First-principles data

The (110) surface of 3C-SiC in F-43m (15.5 Å film, hydrogen-capped) was studied in HSE06@PBE, where its calculated band gap equals 2.6 eV. When bulk SiC (3C, F-43m) is measured, the band gap is 2.2 eV (298 K).

Hg on the Al site in In₂AlN₃ in #156 (1 in 4) was studied in r2SCAN+rVV10 (remark: doubtful: it includes the strain energy of another functional's geometry), where its substitution energy equals 5.7 eV.

Within DFT (PBE), a neutral Te vacancy (site 3 of 4) in SnGe3Te4 in Cm (32-atom cell, from the pure elements) (remark: doubtful: it includes the strain energy of another functional's geometry) is found to have a formation energy of 1.2 eV.

Within DFT (PBE), Mn₂P₂As₃Br₃ in #157 (remark: doubtful: it includes the strain energy of another functional's geometry) is found to have a formation energy of -0.2 eV per atom.

Within PBE+D3, magnesium telluride (101̄0) in #186 (11.8 Å film) is found to have a calculated smallest direct gap of 1.913 eV. In the lab, bulk MgTe (F-43m) shows a band gap of 3.5 eV (quoted in the Experimental column of Table 1).

Within DFT (PBEsol), a neutral missing Mg atom (site 6 of 7) in LiMg₁₄Sn in #38 (32-atom cell) is found to have a density of states within about 0.4 eV of the Fermi level of 0.397 states/eV per atom.

The (110) surface of L10 NiPt in P4/mmm (7.6 Å film) was studied in DFT (LDA) (remark: doubtful: it includes the strain energy of another functional's geometry), where its surface energy equals 2.6 J/m².

ordered ScTa₀.₅Nb₀.₅O₄ in #21 was studied in HSEsol, where its calculated band gap equals 3.7 eV.

Ag₅CuSn₂ in #6 was studied in PET-OMAD-S (machine-learned potential), where its shear modulus (Hill average) equals 27.57 GPa, its Young's modulus (Hill average) equals 75.46 GPa and its Poisson's ratio (Hill average) equals 0.368.

The (11-20) surface of Ni2AuInBi in P3m1 (8.7 Å film) was studied in DFT (PBEsol), where its surface energy equals 1.0 J/m².

ordered PbZr₀.₅Ti₀.₅O₃ in #107 was studied in r2SCANh, where its calculated band gap equals 3.5 eV.

Within PBE+D3(BJ), a sheet of ScSbSeTe2 in R3m (2 layers) is found to have a cleavage energy of 0.8 J/m².

Within DFT (PBEsol), B1 lithium chloride is found to have a lattice constant a of 5.062 Å. As measured, LiCl (Fm-3m) has a = 5.14 Å (cubic, 298 K, asymmetric X-ray film method).

A two-dimensional (2D) nanosheet of hafnium disulfide in #186 (1 layer) was studied in PET-OMAD-S+D3(BJ) (machine-learned potential), where its cleavage energy equals 0.6 J/m².

The (100) surface of NbWSi4 in Cmmm (6.9 Å film) was studied in DFT (PBEsol), where its work function equals 4.3 eV.

Within PW91, Bi on the Ta site (3-fold site) in TaTiN₂ in #174 (11.1% Bi) is found to have a density of states within about 0.4 eV of the Fermi level of 0.350 states/eV per atom.

Within DFT (PBEsol), Zr₂CSn MAX phase is found to have a density of states within about 0.4 eV of the Fermi level of 0.368 states/eV per atom.

ordered WGe₀.₅Si₀.₅ (112̄0) in #187 (7.8 Å film) was studied in DFT (PBE) (remark: doubtful: it includes the strain energy of another functional's geometry), where its surface energy equals 2.3 J/m².

NiAs-type chromium monotelluride was studied in DFT (r2SCAN), where its magnetic moment equals 1.9 μB per atom. Experimentally, it has a saturation moment per atom of 1.2 μB (hexagonal pyrrhotite structure, 0 K).

Within DFT (PBE), the (110) surface of AlCu in P4/mmm (7.9 Å film) is found to have a work function of 4.4 eV.

A two-dimensional (2D) nanosheet of GeBi₂Se₄ in #160 (2 layers) was studied in rev-vdW-DF2, where its mean distance to the nearest neighbour equals 2.837 Å, its height between the outermost atoms equals 23.83 Å and its mean spacing of the layers equals 13.22 Å.

Within r2SCAN+rVV10, the (110) surface of K2Se3 in Cmc21 (17.9 Å film) is found to have an electron affinity of 3.3 eV.

Within DFT (PBEsol), Pb on the Sr site in ordered Ba₀.₅Sr₀.₅TiO₃ in #99 (1 in 4) (remark: doubtful: it includes the strain energy of another functional's geometry) is found to have a substitution energy of 4.3 eV.

A neutral missing B atom in Mo₂CB in #166 (28-atom cell) was studied in DFT (LDA), where its mean outward shift of the defect site's first shell of neighbours equals 0.093 Å and its largest shift of a host atom equals 0.114 Å.

Within BLYP, lithium bismuthide in #71 is found to have a volume of 20 Å³ per atom.

MnFePtCo (110) in #99 (8.2 Å film) was studied in DFT (PBE), where its spin polarisation near the Fermi level equals -37.80 % and its largest spin moment on one atom equals 3.807 μB.

Within Tersoff (force field), SiGe7 in R3 is found to have a volume of 21 Å³ per atom.

Within MACE-MPA-0 (machine-learned potential), a neutral missing Sc atom (site 1 of 3) in Sc₃Ga₂AlN₆ in #8 (36-atom cell, from the pure elements) is found to have a formation energy of 7.2 eV.

CuNi (110) in #123 (3.5 Å film) was studied in DFT (PBE), where its work function equals 4.9 eV.

Within hybrid DFT (HSE06), a two-dimensional (2D) nanosheet of gallium selenide is found to have a calculated widest gap near the Fermi level of 3.071 eV and a calculated gap between filled and empty levels of 3.071 eV.

A neutral missing As atom in B1 scandium arsenide (32-atom cell, As-rich) was studied in DFT (PBEsol), where its formation energy equals 3.1 eV.

CoNiTi2O6 in R3 was studied in DFT (LDA), where its magnetic moment equals 0.5 μB per atom.